{"formula": "tetragonal HfO₆RuSr₂", "sg": "P4/mmm", "xc": "r²SCAN", "net magnetic moment μ [Bohr magnetons per atom]": 0.2}
{"formula": "tetragonal Ba₂FeMnO₆", "sg": "P4/mmm", "xc": "GGA-PBEsol", "net magnetic moment μ [Bohr magnetons per atom]": 0.7}
{"formula": "rhombohedral F₁₂Ni₃PbRb₂", "sg": "R3̄m", "xc": "r²SCAN", "net magnetic moment μ [Bohr magnetons per atom]": 0.1}
{"formula": "FeTaO4", "sg": "P21/c", "case": "+2.4% uniaxial strain along [100]", "xc": "GGA-PBE", "net magnetic moment μ [Bohr magnetons per atom]": 0.0}
{"formula": "trigonal lanthanum titanium trioxide", "sg": "P3m1", "xc": "HSEsol", "net magnetic moment μ [Bohr magnetons per atom]": 0.2, "experiment": "LaTiO3 (phase not stated): saturation moment per atom = 0.0014 μB (4.2 K, weak ferromagnet)"}
{"formula": "CrNbAs2Cl2", "sg": "P2/m", "xc": "r²SCAN", "net magnetic moment μ [Bohr magnetons per atom]": 0.0}
{"formula": "CaY2FeO6", "sg": "R-3", "xc": "GGA-PBEsol", "net magnetic moment μ [Bohr magnetons per atom]": 0.2}
{"formula": "tetragonal CdCu₂O₄Sn", "sg": "P4mm", "xc": "optB88-vdW", "remark": "doubtful", "net magnetic moment μ [Bohr magnetons per atom]": 0.0}
{"formula": "tetragonal Co₂Rh", "sg": "I4/mcm", "xc": "GGA-PBE", "net magnetic moment μ [Bohr magnetons per atom]": 1.3}
{"formula": "tetragonal HfO₄V", "sg": "I4̄m2", "case": "spins ferromagnetic", "xc": "LAK", "net magnetic moment μ [Bohr magnetons per atom]": 0.2}
{"formula": "tetrataenite (FeNi)", "xc": "GGA-PBE", "net magnetic moment μ [Bohr magnetons per atom]": 1.7, "experiment": "Fe0.5Ni0.5 (alloy, Fm-3m): saturation moment per atom = 1.69 μB (experimental value quoted from Swartzendruber et al.)"}
{"formula": "Ni2MnIn", "sg": "Pm-3m", "xc": "GGA-PBEsol", "net magnetic moment μ [Bohr magnetons per atom]": 1.0, "experiment": "Ni2MnIn (Fm-3m): net moment = 1.1 μB/atom"}
{"formula": "tetragonal HfO₆Pb₂Ru", "sg": "I4mm", "xc": "GGA-PBE", "net magnetic moment μ [Bohr magnetons per atom]": 0.2}
{"formula": "NaCl-type thulium antimonide", "xc": "GGA-PBE", "net magnetic moment μ [Bohr magnetons per atom]": 0.8}
{"formula": "orthorhombic chromium antimonide", "sg": "Cmcm", "xc": "GGA-PBEsol", "net magnetic moment μ [Bohr magnetons per atom]": 1.3}
{"formula": "tetragonal BaCoCuO₅Y", "sg": "P4mm", "case": "+1% uniaxial strain along [100]", "xc": "GGA-PBEsol", "remark": "doubtful", "net magnetic moment μ [Bohr magnetons per atom]": 0.0}
{"formula": "RhMn3O6", "sg": "P21/c", "xc": "PBE+U", "net magnetic moment μ [Bohr magnetons per atom]": 1.2}
{"formula": "tetragonal Co₇Mn", "sg": "P4/mmm", "case": "+1.2% biaxial strain in the (001) plane", "xc": "GGA-PBE", "net magnetic moment μ [Bohr magnetons per atom]": 1.4}
{"formula": "RhCo", "sg": "R-3m", "case": "+2% uniaxial strain along [1-100]", "xc": "TPSS", "net magnetic moment μ [Bohr magnetons per atom]": 1.2}
{"formula": "MgMnF4", "sg": "Cmmm", "case": "+3% uniaxial strain along [010], other dimensions held", "xc": "GGA-PBE", "net magnetic moment μ [Bohr magnetons per atom]": 0.8}
{"formula": "cubic NiO₆Sr₂Ta", "sg": "Fm3̄m", "xc": "PBE+U", "net magnetic moment μ [Bohr magnetons per atom]": 0.1}
{"formula": "hexagonal Se₄TaV", "sg": "P6̄m2", "case": "spins alternating (0001) planes", "xc": "GGA-PBE", "net magnetic moment μ [Bohr magnetons per atom]": 0.0}
{"formula": "tetragonal CrN₅W₄", "sg": "I4/m", "case": "at 3 GPa", "xc": "GGA-PBE", "net magnetic moment μ [Bohr magnetons per atom]": 0.3}
{"formula": "tetragonal AlCoCu₂", "sg": "P4mm", "xc": "GGA-PBE", "net magnetic moment μ [Bohr magnetons per atom]": 0.0}
{"formula": "MnRu2CoGe2", "sg": "P3m1", "case": "on the lattice of MnFe2CoGe2", "xc": "DFT-LDA", "net magnetic moment μ [Bohr magnetons per atom]": 0.7}
{"formula": "orthorhombic AgNi", "sg": "Cmmm", "xc": "r²SCAN+rVV10", "net magnetic moment μ [Bohr magnetons per atom]": 0.2}
{"formula": "trigonal Fe₂Ge₄O₁₄Pb₃", "sg": "P321", "xc": "r²SCAN", "net magnetic moment μ [Bohr magnetons per atom]": 0.0}
{"formula": "hexagonal Co₃GeHf₃Si₂", "sg": "P6̄", "xc": "rVV10", "net magnetic moment μ [Bohr magnetons per atom]": 0.1}
{"formula": "monoclinic CoFe₃O₁₆P₄", "sg": "Pm", "xc": "PBE+U", "net magnetic moment μ [Bohr magnetons per atom]": 0.0}
{"formula": "orthorhombic CsF₆GaNi", "sg": "Imma", "xc": "r²SCAN", "net magnetic moment μ [Bohr magnetons per atom]": 0.0}
{"formula": "tetragonal FeMnTi₂", "sg": "P4/mmm", "xc": "GGA-PBE", "net magnetic moment μ [Bohr magnetons per atom]": 0.1}
{"formula": "rhombohedral CoNi₂Ru", "sg": "R3̄m", "xc": "GGA-PBE", "net magnetic moment μ [Bohr magnetons per atom]": 0.6}